Calculated properties

Formula, Method, Theoretical density [g cm⁻³], Unit-cell parameter a [angstrom], measured
double perovskite barium magnesium tungstate, r2SCAN meta-GGA, 7.196, 8.114, a = 8.099 Å (powder X-ray diffraction)